Simulation summary

- PtAg3Cu4 (Pmm2), +0.5% biaxial strain in the (100) plane: EAM (force field) volume 14 A^3/atom
- BaLuAgS3 (Cmcm), -0.5% biaxial strain in the (001) plane: MACE-MPA-0+D3(BJ) (machine-learned potential) volume 23 A^3/atom
- BaCdPt (P4/nmm), +1.2% biaxial strain in the (001) plane: PET-OMAD-S (machine-learned potential) volume 26 A^3/atom
- BaHf4O9 (Pmmn): PBEsol volume 15 A^3/atom
- CoPtPd2Si5 (P3m1), -3% uniaxial strain along [0001]: PET-MAD-S 1.6 (machine-learned potential) volume 15 A^3/atom
- indium(III) sulfide (R-3c), +0.5% uniaxial strain along [11-20]: PET-OMAD-S (machine-learned potential) volume 22 A^3/atom [observed: unstrained In2S3 (R-3c): volume = 21.83 Å³/atom (diffraction)]
- NaRhF6 (R-3), -0.5% biaxial strain in the (0001) plane: SevenNet-l3i5 (machine-learned potential) volume 15 A^3/atom
- RuRhCo2Al4 (I4/mmm), +1.5% biaxial strain in the (001) plane: HSE06 volume 12 A^3/atom
- iron disilicide (Fm-3m): OFR2 volume 13 A^3/atom [observed: FeSi2 (P4/mmm): volume = 12.88 Å³/atom (diffraction)]
- Ca4P2HBr (R-3m): PET-OMat-S+D3(BJ) (machine-learned potential) volume 23 A^3/atom
- LiCrO2 (C2/m), +0.75% biaxial strain in the (001) plane: MACE-MPA-0 (machine-learned potential) (remark: doubtful) volume 9 A^3/atom [observed: unstrained LiCrO2 (R-3m): volume = 8.76 Å³/atom (diffraction)]
- CoTiCl6 (R-3): SevenNet-l3i5 (machine-learned potential) volume 23 A^3/atom
- Au5Cu4Bi (P3m1): BEEF-vdW volume 19 A^3/atom
- Fe5Pt4Ni4 (I4/m): PBEsol volume 12 A^3/atom
- La2Hf2O7 (C2/m): r2SCAN volume 18 A^3/atom
- C4Cl4S3 (P-1), at 1.5 GPa: SevenNet-l3i5+D3(BJ) (machine-learned potential) volume 18 A^3/atom [observed: C4Cl4S3 (P-1) at ambient pressure: volume = 21.18 Å³/atom (180 K, diffraction)]
- Hf2TiPd2Ni2Sb4 (Pm), at 16 GPa: r2SCAN volume 17 A^3/atom
- Cd4ZnS5 (I-4m2): PBEsol volume 24 A^3/atom
- CuAlGaTe4 (P222): LDA volume 28 A^3/atom
- CoCu3Pt4 (P4/mmm): MACE-MPA-0 (machine-learned potential) volume 14 A^3/atom
- RbBrF (I4/mmm): r2SCAN volume 27 A^3/atom
- C4H6O2 (Fdd2), at 8 GPa: r²SCAN+D3(BJ) volume 7 A^3/atom
- SrCd2Hg6 (Immm): r2SCAN volume 26 A^3/atom
- MgFe2Pd9 (P4/mmm): EAM (force field) volume 15 A^3/atom
- Fe6GaTl (P4/mmm), +1.5% biaxial strain in the (001) plane: LDA volume 12 A^3/atom
- Ba2MgSb2 (P-3m1): HSE12 volume 39 A^3/atom
- SiSn (P3m1): PET-OMat-S (machine-learned potential) volume 28 A^3/atom
- TiNiCuAl (P-3m1): PBEsol volume 13 A^3/atom
- AgFe2SbTe4 (C2): SevenNet-l3i5 (machine-learned potential) (remark: doubtful: it relaxed to a cell whose proportions differ from the given one's by over 8%) volume 28 A^3/atom
- Sr2Sc2O5 (P4/mmm), -2.25% biaxial strain in the (100) plane: HSE06 volume 14 A^3/atom
- ZrGe3 (Cmcm): r2SCAN volume 18 A^3/atom
- Y6Ag4AlGa (C2/m), +0.8% biaxial strain in the (010) plane: PBEsol volume 23 A^3/atom